Formula & Symmetry & observed & Method & Volume [Å3/atom] \\
\hline
triclinic CuCrCl₄ & P1 & - & DFT-r2SCAN & 24 \\
hexagonal IrSeI & P6₃mc & - & r2SCAN+rVV10 & 25 \\
orthorhombic RbAuTe & Cmcm & RbAuTe (P63/mmc): volume = 32.81 Å³/atom (diffraction) & DFT-PBE & 42 \\
tetragonal potassium tetrafluorozincate (K₂ZnF₄) & I4/mmm & volume = 15.42 Å³/atom (diffraction) & r2SCAN0 & 15 \\
tetragonal LiCuBe & P4/nmm & - & DFT-r2SCAN & 12 \\
cubic RuSeS & P2₁3 & - & r2SCAN+rVV10 & 16 \\
Cs2HgF4 & I4/mmm & - & DFT-r2SCAN & 22 \\
monoclinic bismuth selenide (Bi₂Se₃) & P2₁/m & Bi2Se3 (R-3m): volume = 28.38 Å³/atom (diffraction) & HSE06+D3 & 27 \\
cubic Ba₂PdTeO₆ & Fm3̄m & - & DFT-PBE & 14 \\
rhombohedral Tl₃La₂Br₁₅ & R32 & - & DFT-r2SCAN & 64 \\
monoclinic TlNbOBr₄ & C2 & - & vdW-DF3-opt2 & 27 \\
cubic Be₂Ge & Fm3̄m & - & DFT-PBE & 13 \\